First-principles data

* Ni2AuInBi in P3m1: PBEsol length of lattice vector a 4.361 angstrom, c lattice constant 5.388 angstrom, volumetric mass density 11.94 g/cm3, mean nearest-neighbour distance 2.618 angstrom
* Co3Ni4Cu in P3m1: PBEsol length of lattice vector a 2.456 angstrom, c lattice constant 16.09 angstrom, volumetric mass density 9.384 g/cm3, mean nearest-neighbour distance 2.436 angstrom, distance from copper to the closest atom in its first coordination shell 2.456 angstrom, largest Cu–ligand distance in the first coordination shell 2.523 angstrom
* trigonal potassium aluminium molybdate in No. 164, biaxial ε_∥ = +2.4%, (0001) plane: PBE length of lattice vector a 5.743 angstrom, c lattice constant 7.189 angstrom, volumetric mass density 3.121 g/cm3, mean nearest-neighbour distance 1.885 angstrom, distance from potassium to the closest atom in its first coordination shell 2.958 angstrom, largest K–ligand distance in the first coordination shell 3.860 angstrom; vs observed: unstrained KAlMo2O8 (P-3m1): a = 5.545, c = 7.07 Å, density = 3.4 g/cm³ (X-ray density)
* Ti2GaS4 in Fd-3m, at 9 GPa: PBEsol (remark: doubtful) length of lattice vector a 9.765 angstrom, mean nearest-neighbour distance 2.255 angstrom, average nearest-neighbor distance at the 4-coordinate Ga site 2.200 angstrom
* FePtAuNi in Pmmm, at 4 GPa: PBE length of lattice vector a 3.682 angstrom, b lattice parameter 3.820 angstrom, c lattice constant 3.960 angstrom, volumetric mass density 15.10 g/cm3, mean nearest-neighbour distance 2.653 angstrom, distance from nickel to the closest atom in its first coordination shell 2.653 angstrom
* trigonal Mo1 S1 Se1 in No. 156: PBE+D3(BJ) length of lattice vector a 3.212 angstrom, c lattice constant 24.82 angstrom, volumetric mass density 6.201 g/cm3, mean nearest-neighbour distance 2.454 angstrom; vs observed: Mo1 S1 Se1 (P3m1): a = 3.25 Å (film, 1 layer, 13 K, STM height profile)
* orthorhombic Ba3 Hf3 Mg2 Sb10 in No. 38: PBE length of lattice vector a 6.563 angstrom, b lattice parameter 16.60 angstrom, c lattice constant 9.359 angstrom, volumetric mass density 7.210 g/cm3, mean nearest-neighbour distance 3.004 angstrom
* TiV2NbO8 in C2/m, +1.6% biaxial strain in the (010) plane: PBE length of lattice vector a 9.497 angstrom, b lattice parameter 5.870 angstrom, c lattice constant 4.749 angstrom, volumetric mass density 4.650 g/cm3, mean nearest-neighbour distance 1.963 angstrom, distance from oxygen to the closest atom in its first coordination shell 1.955 angstrom